YCuOSe (space group P4/nmm, No. 129), pressure: 7.5 GPa by DFT-r2SCAN => lowest optical phonon frequency at Γ (imaginary shown as negative) 78.78 cm^-1, mean high-frequency relative permittivity 7.099, n_∞ (orientational average) 2.664, linear birefringence (e-ray index minus o-ray index) -0.188
WRu3C4 (space group R3m) by SevenNet-l3i5 (machine-learned potential) (remark: without LO-TO splitting) => highest Γ-point phonon frequency 610 cm^-1
Ba3Y4O9 (space group R-3, No. 148) by GW (G0W0@HSE06) => calculated minimum direct band gap 5.224 eV; vs measured: Ba3Y4O9 (R3): band gap 5.59 eV (powder, diffuse reflectance)
phenacite-type germanium nitride, pressure: 10 GPa by DFT-r2SCAN => total (electronic + ionic) dielectric constant 9.4; vs measured: Ge3N4 (phase not stated): static permittivity 6.5 (film)
CdZn4O5 (space group R3m) by TPSSh => calculated minimum direct band gap 1.034 eV
MgSiN2 (magnesium silicon nitride) (space group R-3m, No. 166) by DFT (LDA) => D(E) averaged from about 0.2 eV below to about 0.2 eV above E_F 0.071 states/eV per atom
Ti2CN (space group Pnnm, No. 58), with the lattice vectors of Zr2CN by PBEsol+DMFT => calculated band gap 0.00 eV
AuCuBr6 (space group R-3, No. 148) by DFT (LDA) => ΔE_f -0.40 eV atom⁻¹
GeSi5N8 (space group F-43m), +1.6% uniaxial strain along [111], other dimensions held by DFT-r2SCAN => calculated minimum direct band gap 3.963 eV
Sc2InAl2GaN6 (space group Pm, No. 6) by DFT-PBEsol => mean high-frequency relative permittivity 8.139, n_∞ (orientational average) 2.853
CsKPbF6 (space group P3m1, No. 156) by vdW-DF-C09 (remark: doubtful: the cell is unstable against strain in DFT) => shear modulus (VRH average) 13.14 GPa, VRH Young's modulus 34.77 GPa, ν (Hill average) 0.324, polycrystalline longitudinal elastic wave velocity v_l 3.062 km/s, speed of sound (shear waves, polycrystal) 1.564 km/s, Debye characteristic temperature from elastic data 203.1 K
palmierite-type Ba3Nb2O8, -2% (10-10) biaxial strain by DFT-r2SCAN (remark: without LO-TO splitting) => highest Γ-point phonon frequency 873 cm^-1